First-principles data

Q: What does DFT-PBEsol give for rhombohedral ordered Hf0.6Zr0.4N in R-3m, #166 (under uniaxial strain of +1% in the [1-100] direction)?
A: The volume is 11.6 Å^3/atom.

Q: What does r2SCAN+SOC give for cubic AlGaC in F-43m, #216?
A: The D(E_F) is 0.283 states/eV per atom and the ⟨v_F⟩ is 10.54 10⁵ m/s.

Q: What does DFT (r2SCAN) give for trigonal In2NP in P3m1, #156 (cell parameters taken from In2NAs)?
A: The electronic density of states near the Fermi level (within about 0.2 eV) is 0.122 states/eV per atom.

Task: estimate the DFT (r2SCAN) result for Pt2Mo-type Ni2V in Immm, #71 (under uniaxial strain of -2% in the [100] direction).
Answer: unit cell dimension a 2.453 angstrom, unit cell dimension b 3.587 angstrom, unit cell dimension c 7.512 angstrom, mass per unit volume 8.458 g/cc, nearest-neighbor distance averaged over all atoms 2.453 angstrom and shortest bond length from Ni to its first coordination sphere 2.453 angstrom
Experiment gives Ni2V (Immm) a = 2.559, b = 3.549, c = 7.641 Å (diffraction, on the paper's own axes).

Task: estimate the DFT-PBE result for 2H-gold.
Answer: K_0 137 GPa
Experimentally, Au (fcc, Fm-3m) has a bulk modulus of 167 GPa (ultrasonic).

Q: What does PBE0@PBE give for monoclinic ordered Ta1.5Nb0.5O5 in Pm, #6 (under biaxial strain of +3.6% in the (001) plane)?
A: The calculated E_gap is 5.28 eV.

Task: estimate the PBE0 result for Pb3SnS4 in P4/mmm (+0.8% biaxial strain in the (110) plane).
Answer: calculated min. direct gap 0.404 eV

Task: estimate the DFT-PBEsol result for orthorhombic Ir3TiO8 in Cmmm, #65 (under uniaxial strain of +2% in the [001] direction).
Answer: electronic density of states near the Fermi level (within about 0.4 eV) 0.410 states/eV per atom, E(ε) − E(0) 4.706 meV per atom and uniaxial tensile stress (negative in compression) 7.362 GPa

Q: What does DFT-PBEsol give for tetragonal tin monoselenide in P42/mmc, #131 (cell parameters taken from PtSe) (remark: doubtful)?
A: The electronic density of states near the Fermi level (within about 0.2 eV) is 0.474 states/eV per atom.

Task: estimate the DFT (r2SCAN) result for 19H-SiC in P3m1.
Answer: calculated min. direct gap 3.539 eV
In experiments on SiC (3C, F-43m), the smallest direct gap is 6.0 eV (298 K).

Task: estimate the HSE06@PBE result for a sheet of SnSSe (+2.25% uniaxial strain in its plane, at right angles to a shortest lattice vector).
Answer: ionization potential 6.59 eV

Q: What does DFT (r2SCAN) give for a 2D sheet of MoW2S3Se3 (+2.4% in-plane uniaxial strain perpendicular to the shortest lattice vector)?
A: The E(ε) − E(0) is 6.591 meV per atom and the in-plane uniaxial stress (+ tensile, − compressive) is 2.890 N/m.

Q: What does LAK give for tetragonal CrTi4N5 in I4/m, #87?
A: The net magnetic moment μ is 0.24 Bohr magnetons per atom.

Task: estimate the DFT-PBE result for tetragonal PdCs3F5 in P4/mbm, #127.
Answer: volume 24.4 Å^3/atom

Q: What does SCAN give for fcc calcium in Fm-3m, #225 (at 4 gigapascals)?
A: The volume is 36.3 Å^3/atom.
When Ca (Fm-3m) at ambient pressure is measured, the volume is 43.93 Å³/atom (298 K, diffraction).

Q: What does MACE-MPA-0 (machine-learned potential) give for hexagonal yttria in P-3m1, #164?
A: The polycrystalline shear modulus in the Voigt-Reuss-Hill approximation is 46.86 GPa, the isotropic Young's modulus in the Voigt–Reuss–Hill (VRH) scheme is 126.7 GPa, the structural energy difference relative to the Ia-3 form is 68.43 meV per atom, the ν_VRH is 0.352, the polycrystalline longitudinal sound velocity is 6.164 km/s and the shear sound speed (polycrystalline) is 2.943 km/s.
Experimentally, Y2O3 (Ia-3) has a Young's modulus of 173 GPa (polycrystal, 293 K), a Poisson's ratio of 0.3, a longitudinal speed of sound of 6.931 km/s (polycrystal, 99.7% dense, ultrasonic) and a transverse speed of sound of 3.712 km/s (polycrystal, 99.7% dense, ultrasonic). Experimentally, Y2O3 (cubic, Ia-3) has a shear modulus of 66.3 GPa.